Within hybrid DFT (HSE06), a neutral Si-on-Ge antisite in hexagonal Ge3Si3N8 (P-6) (periodic cell with 28 atoms) is found to have a calculated maximum gap around the Fermi energy of 5.089 eV and a calculated E_gap (HOMO-LUMO) of 5.089 eV.
trigonal Al3AsSb2 (P3m1) was studied in DFT (r2SCAN), where its calculated maximum gap around the Fermi energy equals 0.634 eV and its calculated E_gap (HOMO-LUMO) equals 0.634 eV.
A neutral Zn-on-Cd antisite (site 1 of 3) in ZnCd3S4 (Cm) (32-atom cell) was studied in mBJ, where its calculated maximum gap around the Fermi energy equals 2.803 eV and its calculated E_gap (HOMO-LUMO) equals 2.803 eV.
A F substitutional on O (site 2 of 2) in monoclinic Li2MnO3 (1 out of 18) was studied in r²SCAN+rVV10, where its calculated maximum gap around the Fermi energy equals 1.111 eV and its calculated E_gap (HOMO-LUMO) equals 0.800 eV. When undoped Li2MnO3 (C2/m) is measured, the optical gap is 2.03 eV (roughly, at an unstated temperature, from the optical absorption edge).
A sheet of In2Ga4SeS5 was studied in DFT-PBE, where its calculated maximum gap around the Fermi energy equals 1.669 eV and its calculated E_gap (HOMO-LUMO) equals 1.669 eV.
Within DFT (r2SCAN), KAlSiO4 (P31c) is found to have a calculated maximum gap around the Fermi energy of 5.219 eV and a calculated E_gap (HOMO-LUMO) of 5.219 eV.
Within PBE+D3, a Bi substitutional on Sn in tetragonal barium tetrafluorostannate (BaSnF4) (P4/nmm) (1 out of 4) is found to have a calculated maximum gap around the Fermi energy of 2.502 eV and a calculated E_gap (HOMO-LUMO) of 0.000 eV.
Within r²SCAN+rVV10, a neutral Sn vacancy in tetragonal SnGeO2 (P4/nmm) (periodic cell with 32 atoms) is found to have a calculated maximum gap around the Fermi energy of 1.209 eV and a calculated E_gap (HOMO-LUMO) of 0.000 eV.